Computed values

[vdW-DF-cx] Pt₃S₄ (platinum sulfide) in R3̄m: mean atomic volume = 17 Å^3/atom
[r²SCAN] Ti₃NbC₄ (titanium niobium carbide) in R3̄m: mean atomic volume = 10 Å^3/atom
[HSE] K₄Zr₅O₁₂ (potassium zirconium oxide) in P3̄m1: theoretical smallest direct gap = 4.61 eV, theoretical energy gap including spin-orbit interaction = 4.61 eV
[HSE] Ag₂CdSiTeS₃ in Cm: theoretical E_gap = 1.5 eV
[r²SCAN] Ca₁₂IrV₇O₃₂ (calcium iridium vanadium oxide) in P1: G = 31 GPa, Young's modulus E = 82 GPa
[r²SCAN] Mg-Au-Cd compound Mg₅Au₂Cd₄ in Pbam: G = 27 GPa, Young's modulus E = 71 GPa
[r²SCAN] MgCo in Fd-3m, (110) surface: surface formation energy = 1.4 J m-2
[r²SCAN+rVV10] Ti3Cr2Ge3 in P63/mcm, no spin: mean atomic volume = 14 Å^3/atom
[r²SCAN] DyBi2O4Cl in P4/mmm: mean atomic volume = 17 Å^3/atom [experiment: volume = 16.52 Å³/atom (diffraction)]
[HSE] Ba₂SrTeO₆ in R3̄: theoretical E_gap = 5.3 eV
[r²SCAN] SrLaPt8B2 in P6/mmm: G = 68 GPa, Young's modulus E = 181 GPa
[r²SCAN+DMFT at 600 K with a fixed double counting] Nb-Mn-Al compound Nb₂Mn₃Al in P6₃/mmc, double counting: fixed, kelvin: 600: magnetic-ion PDOS normalized to the total DOS at the poorer DMFT gap edge (0 when the gap is absent or determined by a wide band) = 0.00 %
[r²SCAN+rVV10] Mg2TaN3 in Cmc21: density = 5.75 g/cm³, signed distance to the hull of all other phases (positive above) = 81 meV atom⁻¹, cohesive energy E_c = 5.69 eV/atom
[r²SCAN+rVV10] Cs2SnSe3 in C2/m: magnetic moment per atom = 0.0 μB/atom
[r²SCAN+rVV10] Ba₆AgO₂ (barium silver oxide) in C2/c (remark: the magnetic order is undecided): maximum local moment m_max = 0.04 μ_B, magnetization = 0.02 T, magnitude of the spin polarization at the Fermi level = 12 %
[r²SCAN] BaSr₄O₅ (barium strontium oxide) in I4/m: mean atomic volume = 18 Å^3/atom